First-principles data

## Eu2MgSi2O7 (space group P-421m)
PBEsol results
lattice constant a: 7.982 Å
lattice constant c: 5.102 Å
experiment: a = 8.014, c = 5.171 Å (293 K, diffraction)

## MnAu3Cu4 (space group Pmma), Pt substituting for Cu (site 1 of 2), 1 in 16
r2SCAN results
lattice constant a: 8.930 Å
lattice constant b: 5.604 Å
lattice constant c: 4.606 Å
mean distance from the doped site to its 12 nearest neighbours: 2.759 Å
change in volume per atom: 1.003 %

## monoclinic Cd₈SSeTe₆ (space group Cm)
r2SCAN results
lattice constant a: 29.76 Å
lattice constant b: 4.545 Å
lattice constant c: 7.860 Å

## tetragonal Sr₂AgSn₅ (space group I4mm)
r2SCAN results
lattice constant a: 6.654 Å
lattice constant c: 10.78 Å

## MgAgBi (space group P4/nmm), S substituting for Bi, 1 in 8
r2SCAN results
lattice constant a: 4.344 Å
lattice constant c: 7.287 Å
mean distance from the doped site to its 9 nearest neighbours: 3.102 Å
change in volume per atom: -2.610 %

## tetragonal Pt₄Zn₃Ga (space group I4/mmm)
r2SCAN results
lattice constant a: 4.021 Å
lattice constant c: 14.12 Å
density: 15.21 g/cm³
mean distance to the nearest neighbour: 2.666 Å
shortest distance between two atoms: 2.661 Å

## cubic Ba₂CaSeO₆ (space group Fm3̄m)
r2SCAN results
lattice constant a: 8.203 Å

## tetragonal PdGa₄Al (space group I4/mcm), cadmium substitutional on aluminum, x_Cd = 12.5%
r2SCAN results
lattice constant a: 6.394 Å
lattice constant c: 9.988 Å
mean distance from the doped site to its 10 nearest neighbours: 2.815 Å
change in volume per atom: 0.903 %

## hexagonal Ca₂NCl (space group P6₃/mmc)
HSE06 results
lattice constant a: 3.646 Å
lattice constant c: 13.27 Å
density: 2.817 g/cm³
mean distance to the nearest neighbour: 2.568 Å
shortest distance between two atoms: 2.433 Å

## cubic LiW₃₁ (space group Fm3̄m)
r2SCAN results
lattice constant a: 12.65 Å

## monoclinic Sr₂V₂O₇ (space group C2/m)
HSE06 results
lattice constant a: 7.584 Å
lattice constant b: 9.752 Å
lattice constant c: 5.010 Å

## BeZnS2 (space group Pna21), Al substituting for Zn, 1 in 8
r2SCAN results
lattice constant a: 6.203 Å
lattice constant b: 7.315 Å
lattice constant c: 5.953 Å
mean distance from the doped site to its 4 nearest neighbours: 2.291 Å
change in volume per atom: 0.361 %

## rhombohedral La₂PbTiO₆ (space group R3), bismuth substitutional on lead, site fraction 1/4
r2SCAN results
lattice constant a: 5.937 Å
lattice constant c: 15.27 Å
mean distance from the doped site to its 3 nearest neighbours: 2.267 Å
change in volume per atom: 0.145 %

## monoclinic Ta₂Te₂Se (space group C2/m)
r2SCAN+D3(BJ) results
lattice constant a: 13.95 Å
lattice constant b: 3.471 Å
lattice constant c: 11.96 Å
density: 9.360 g/cm³
mean distance to the nearest neighbour: 2.676 Å
β of the conventional cell: 121.4 °

## M-YTaO4 (space group C2/c), Nb substituting for Y, 1 in 4
r2SCAN results
lattice constant a: 6.938 Å
lattice constant b: 10.83 Å
lattice constant c: 5.040 Å
mean distance from the doped site to its 8 nearest neighbours: 2.291 Å
change in volume per atom: -2.558 %

## monoclinic Cd₂SSe (space group Pm)
r2SCAN results
lattice constant a: 7.351 Å
lattice constant b: 4.246 Å
lattice constant c: 10.41 Å

## triclinic Na₂Pb₂S₃ (space group P1̄)
r2SCAN results
lattice constant a: 4.305 Å
lattice constant b: 7.098 Å
lattice constant c: 7.342 Å

## monoclinic ZnN₆ (space group C2), iron substitutional on zinc, site fraction 1/4
PBEsol results
lattice constant a: 11.11 Å
lattice constant b: 5.461 Å
lattice constant c: 7.143 Å
mean distance from the doped site to its 4 nearest neighbours: 1.981 Å
change in volume per atom: -0.545 %

## wurtzite BeSe
r2SCAN results
lattice constant a: 3.643 Å
lattice constant c: 6.011 Å
density: 4.229 g/cm³
mean distance to the nearest neighbour: 2.236 Å
mean distance from Se to its 4 nearest neighbours: 2.239 Å
experiment: BeSe (sphalerite, F-43m): density = 4.315 g/cm³

## cristobalite-like GeSe₂ (space group I4̄2d), zinc substitutional on germanium, x_Zn = 10%
PBEsol results
lattice constant a: 5.515 Å
lattice constant c: 10.02 Å
mean distance from the doped site to its 4 nearest neighbours: 2.429 Å
change in volume per atom: -5.341 %

## monoclinic Ba₂CN₂Br₂ (space group C2/m), sulfur substitutional on bromine, site fraction 1/8
HSE06 results
lattice constant a: 10.31 Å
lattice constant b: 4.649 Å
lattice constant c: 7.893 Å
mean distance from the doped site to its 14 nearest neighbours: 3.720 Å
change in volume per atom: -0.434 %

## InGa3PSb3 (space group Amm2), S substituting for Sb (next to 3 Ga and 1 In), 1 in 12
r2SCAN results
lattice constant a: 4.305 Å
lattice constant b: 8.507 Å
lattice constant c: 12.12 Å
mean distance from the doped site to its 4 nearest neighbours: 2.554 Å
change in volume per atom: -0.915 %

## Zr3Co4Ge4 (space group C2/m), Fe substituting for Co, 1 in 12
r2SCAN results
lattice constant a: 7.609 Å
lattice constant b: 12.97 Å
lattice constant c: 3.924 Å
mean distance from the doped site to its 10 nearest neighbours: 2.658 Å
change in volume per atom: 2.089 %

## tetragonal Al₂SSe₂ (space group I4₁md)
HSE06 results
lattice constant a: 6.985 Å
lattice constant c: 11.27 Å

## tetragonal PtS, nitrogen substitutional on sulfur, +1.5% biaxial strain in the (001) plane, 1/16 doping
PBEsol results
lattice constant a: 3.522 Å
lattice constant c: 5.925 Å
mean distance from the doped site to its 4 nearest neighbours: 2.123 Å
change in volume per atom: -1.196 %

## triclinic Y₆BiAs₂S₃ (space group P1̄)
r2SCAN results
lattice constant a: 4.080 Å
lattice constant b: 8.167 Å
lattice constant c: 9.100 Å

## orthorhombic Sc₃GaN₄ (space group Cmmm), silicon substitutional on nitrogen (next to 2 Ga and 4 Sc), x_Si = 6.25%
r2SCAN results
lattice constant a: 6.252 Å
lattice constant b: 9.409 Å
lattice constant c: 3.190 Å
mean distance from the doped site to its 6 nearest neighbours: 2.525 Å
change in volume per atom: 6.494 %

## tetragonal Ca₄Cu (space group P4̄2₁c)
PBEsol results
lattice constant a: 6.710 Å
lattice constant c: 7.257 Å

## zero-dimensional perovskite Cs₄PbBr₆ (space group R3̄c), gold substitutional on lead, site fraction 1/4
r2SCAN results
lattice constant a: 13.72 Å
lattice constant c: 17.42 Å
mean distance from the doped site to its 6 nearest neighbours: 2.885 Å
change in volume per atom: -0.625 %

## triclinic ScSbSe₂Te (space group P1)
r2SCAN+D3(BJ) results
lattice constant a: 3.967 Å
lattice constant b: 7.185 Å
lattice constant c: 10.15 Å

## tetragonal CoNiCu₅ (space group I4mm), platinum substitutional on nickel, site fraction 1/5
r2SCAN results
lattice constant a: 2.513 Å
lattice constant c: 25.22 Å
mean distance from the doped site to its 12 nearest neighbours: 2.553 Å
change in volume per atom: 1.568 %

## ReB2-type WB2 (space group P63/mmc)
r2SCAN results
lattice constant a: 2.927 Å
lattice constant c: 7.726 Å
density: 11.90 g/cm³
mean distance to the nearest neighbour: 1.949 Å
shortest distance between two atoms: 1.801 Å
experiment: WB2 (hexagonal): density = 12.75 g/cm³